GGA-PBEsol predicts that Li2SrPbBi2 (space group P-3m1) has a formation energy of -0.58 eV/atom.
GGA-PBEsol gives AlPS4 (space group I-4, No. 82) an elastic constant C13 of 23.11 GPa, an elastic constant C33 of 40.57 GPa, an elastic constant C44 of 26.71 GPa, a Poisson's ratio (Hill average) of 0.225, a longitudinal speed of sound in a polycrystal of 4.428 km/s and a transverse speed of sound in a polycrystal of 2.638 km/s.
GGA-PBEsol gives LaPd2As2 (space group Fmmm, No. 69) a density of states within about 0.4 eV of the Fermi level of 0.358 states/eV per atom and a highest zone-centre vibration of the computed cell of 242.2 cm⁻¹.
r2SCAN+D3(BJ)-ATM gives Ag2HgSiS3Te (space group Cm, No. 8) an electron effective mass of 0.18 m_e.
Experimentally, BAs (F-43m) at ambient pressure has a smallest direct gap of 4.12 eV (298 K, ellipsometry). DD-RSH-CAM gives wurtzite BAs (at 8 gigapascals) a theoretical smallest direct gap of 3.260 eV.
LAK gives MoWN (space group Pmmn, No. 59) (remark: doubtful: it includes the strain energy of another functional's geometry) a formation energy of -0.21 eV/atom.
AM05 gives Zr2AgGa (space group P4/mmm, No. 123) a formation energy of -0.36 eV/atom.
GGA-PBEsol predicts that MoAgGa2 (space group P4/mmm, No. 123) has a formation energy of -0.01 eV/atom.
GGA-PBEsol predicts that SnGeSTe (space group Cm, No. 8) has a volume of 25.0 Å³/atom.
GGA-PBEsol gives SrCuIn3 (space group I4mm) a volume of 24.2 Å³/atom.
HSE gives As2GaN3 (space group P3m1, No. 156) (remark: doubtful: it relaxed to a cell whose proportions differ from the given one's by over 8%) a volume of 17.9 Å³/atom.
As measured, unstrained As2Se3 (P21/c) has a volume of 25.93 Å³/atom (diffraction). LDA predicts that alpha-As2Se3 ([001] axis strained uniaxially by -2%) (remark: doubtful: it relaxed to a cell whose proportions differ from the given one's by over 8%) has a volume of 22.9 Å³/atom.
r²SCAN predicts that ordered Cd0.6Hg0.4Te (space group R3m, No. 160) has a lowest optical phonon at the zone centre (negative if imaginary) of 17.67 cm⁻¹, a mean lattice thermal conductivity at 300 K of 1.468 W/(m K), a lattice thermal conductivity across the c axis at 300 K of 1.654 W/(m K) and a mean lattice thermal conductivity at 300 K with a single isotope of each element of 1.478 W/(m K).
HSE predicts that NiAsSe (space group Pmn21, No. 31) has a formation energy of -0.32 eV/atom.
MACE-MPA-0 (machine-learned potential) gives CaLaAuZn (space group F-43m, No. 216) a lowest optical phonon at the zone centre (negative if imaginary) of 49.36 cm⁻¹.
r2SCAN+rVV10 gives Sn2PbSiO8 (space group C2/m) a volume of 11.2 Å³/atom.
LDA gives CaCuPtSi2 (space group I-4m2) (+2.4% biaxial strain in the (001) plane, other dimensions held) a density of states within about 0.2 eV of the Fermi level of 0.452 states/eV per atom.
r2SCAN+D3(BJ) predicts that MgCuO2 (space group Cmme, No. 67) ([010] axis strained uniaxially by +3%) has a volume of 9.3 Å³/atom.
GGA-PBEsol predicts that La2ZrNbGe2 (space group Immm) has a volume of 23.4 Å³/atom.
GGA-PBEsol gives CsKLi4LaAcAs4 (space group Cm, No. 8) (remark: doubtful) a mean electronic relative permittivity of 9.282 and a long-wavelength refractive index (mean over directions) of 3.047.
rVV10 predicts that HfSn2S6 (space group R-3) (remark: without LO-TO splitting) has a highest zone-center phonon of 311 cm-1.
vdW-DF-C09 gives PtTiGeSi (space group Pmn21, No. 31) a theoretical band gap of 0.00 eV.
HSE gives AgGaSTe (space group I212121, No. 24) (using the AgInSTe cell parameters) a theoretical band gap of 1.16 eV.
TPSSh gives LaAgO2 (space group P63/mmc, No. 194) a theoretical smallest direct gap of 3.961 eV.